Fe2Pd3Au (space group Cmmm, orthorhombic)
functional: PET-OMat-S (machine-learned potential)
formation energy per atom: -0.1 eV/atom

delafossite CuAlO2 (space group R-3m)
functional: TPSS
remark: doubtful: it includes the strain energy of another functional's geometry
formation energy per atom: -2.1 eV/atom

ZrPdGa (space group P63/mmc, hexagonal)
functional: vdW-DF-cx
formation energy per atom: -0.8 eV/atom

CsRhS2 (space group R-3m, rhombohedral)
functional: r2SCAN meta-GGA
formation energy per atom: -0.9 eV/atom

Ti4CrWAl2Ga2 (space group P2/m, monoclinic), periodic 2/2 multilayer
functional: PET-OMat-S (machine-learned potential)
formation energy per atom: -0.2 eV/atom

Ca2ZrSiO6 (space group P4/mmm, tetragonal), periodic 2/2 multilayer
functional: DFT (PBEsol)
formation energy per atom: -3.0 eV/atom

Sn4SSe3 (space group Pm, monoclinic)
functional: rev-vdW-DF2
formation energy per atom: -0.5 eV/atom

L12 TiPd3
functional: RPA@r2SCAN
formation energy per atom: -0.7 eV/atom
observed: TiPd3 (P63/mmc): formation enthalpy -260 kJ/mol (powder, direct synthesis calorimetry)

AlGaTe3 (space group Imm2), 1 + 1 superlattice
functional: SOGGA
formation energy per atom: -0.2 eV/atom

Fe2Pt2NiAuCu2 (space group P-4m2, tetragonal), periodic 2/2 multilayer
functional: DFT-LDA
formation energy per atom: 0.0 eV/atom

SnGeO4 (space group Cmmm, orthorhombic)
functional: DFT-LDA
remark: doubtful: it includes the strain energy of another functional's geometry
formation energy per atom: -1.8 eV/atom

Ti3Te2Se (space group R32)
functional: DFT (PBEsol)
formation energy per atom: -0.8 eV/atom

Mn2AlGa (space group P4/mmm, tetragonal)
functional: PET-OMat-S (machine-learned potential)
formation energy per atom: -0.2 eV/atom

CsBiS2 (space group R3m, rhombohedral)
functional: r2SCAN meta-GGA
formation energy per atom: -0.9 eV/atom

MgTaPtAu (space group P4/mmm), 2 + 2 superlattice
functional: HSE06 hybrid DFT
remark: doubtful: it includes the strain energy of another functional's geometry
formation energy per atom: -0.5 eV/atom

ZnSnGePBi (space group P1, triclinic)
functional: r2SCAN meta-GGA
formation energy per atom: 0.1 eV/atom

Sr3Ca3SeTeS4 (space group C2, monoclinic), periodic 2/2 multilayer
functional: r2SCAN meta-GGA
formation energy per atom: -2.3 eV/atom

NaLiSc2S4 (space group P3m1, trigonal), periodic 2/2 multilayer
functional: r2SCAN meta-GGA
formation energy per atom: -2.0 eV/atom

Ge2AsP (space group Aem2, orthorhombic), periodic 4/4 multilayer
functional: r2SCAN meta-GGA
formation energy per atom: 0.1 eV/atom

molybdenum diarsenide (space group P63/mmc, hexagonal)
functional: MACE-MPA-0 (machine-learned potential)
remark: doubtful: it relaxed to a cell whose proportions differ from the given one's by over 8%
formation energy per atom: -0.2 eV/atom

Fe3Pd2Pt2Ni (space group P4/nmm, tetragonal), periodic 2/2 multilayer
functional: r2SCAN meta-GGA
formation energy per atom: -0.2 eV/atom

MoWNi6 (space group P4/mmm), 1 + 1 superlattice
functional: DFT (PBEsol)
formation energy per atom: 0.0 eV/atom

Sc4Te2SeS (space group R3m, rhombohedral), periodic 2/2 multilayer
functional: PET-OMAD-S (machine-learned potential)
formation energy per atom: -1.6 eV/atom

CaPb2Te3 (space group Immm, orthorhombic)
functional: DFT-LDA
remark: doubtful: it includes the strain energy of another functional's geometry
formation energy per atom: -0.8 eV/atom

MgCdHg2Se4 (space group Pmm2)
functional: r2SCAN meta-GGA
formation energy per atom: -0.7 eV/atom

TiRh3 (space group Pm-3m)
functional: DFT (PBEsol)
formation energy per atom: -0.6 eV/atom

La2NiPtGe4 (space group Amm2, orthorhombic), periodic 1/1 multilayer
functional: SevenNet-l3i5 (machine-learned potential)
formation energy per atom: -0.9 eV/atom

WPt4 (space group I4/m, tetragonal)
functional: DFT (PBEsol)
formation energy per atom: -0.3 eV/atom

NbPd4 (space group I4/m)
functional: r2SCAN meta-GGA
formation energy per atom: -0.4 eV/atom

WIr4 (space group I4/m)
functional: r2SCAN meta-GGA
formation energy per atom: -0.2 eV/atom

BaSrO8 (space group P2/m), 2 + 2 superlattice
functional: DFT (PBEsol)
remark: doubtful: the cells may differ in a second way, such as a distortion that only some of them made, so their differences needn't come from the stated change
formation energy per atom: -1.1 eV/atom

A-type Y2O3 (space group P-3m1)
functional: DFT-LDA
remark: doubtful: it includes the strain energy of another functional's geometry
formation energy per atom: -3.9 eV/atom
observed: Y2O3 (Ia-3): formation enthalpy -1905.3 kJ/mol (298 K)